Simulation summary

* Ca₂Pd₄GaSb₃ in P4̄m2: DFT (r2SCAN) volume per atom 21 Å³ per atom
* Ti₅Sn₂N₃ in R3̄m: DFT (r2SCAN) volume per atom 13 Å³ per atom
* Rb₂KMgF₆ in I4/m: DFT (r2SCAN) volume per atom 18 Å³ per atom
* Li₃PSe₄ in P4̄3m: r²SCAN+rVV10 volume per atom 30 Å³ per atom
* Mn₁₂O₇F₁₇ in P1: r²SCAN+U volume per atom 12 Å³ per atom
* Tl(NO3)3·3H2O in R-3: r²SCAN+rVV10 volume per atom 10 Å³ per atom [measured: volume 9.98 Å³/atom (diffraction)]
* La₂SbS in R3̄m: r²SCAN+rVV10 volume per atom 30 Å³ per atom
* LaPd₅Ga₂ in Immm: DFT (r2SCAN) volume per atom 18 Å³ per atom
* Sr₃Rh₂Sn₇ in Cmmm: DFT (r2SCAN) volume per atom 27 Å³ per atom
* MnSbTe in P2₁/c: r²SCAN+rVV10 volume per atom 27 Å³ per atom
* CeFe₂Br₈ in C2/m: r²SCAN+U+rVV10 volume per atom 32 Å³ per atom
* Ca8ZnGa2 in C2/m: DFT (r2SCAN) volume per atom 31 Å³ per atom
* DyIr₃B₂ in P6/mmm: DFT (r2SCAN) volume per atom 13 Å³ per atom
* Rb₂Al₂Si₃O₁₀ in Fdd2: DFT (r2SCAN) volume per atom 15 Å³ per atom
* CeSm₃N₄ in Cmmm: DFT (r2SCAN) volume per atom 16 Å³ per atom
* Nb₃VS₈ in R3̄m: r²SCAN+rVV10 volume per atom 20 Å³ per atom